Computed values

1. orthorhombic silver tetrathiophosphate [#31]: r2SCAN+rVV10 calculated band gap E<sub>g</sub> 1.55 eV; vs lab value: band gap = 2.43 eV (powder, diffuse reflectance)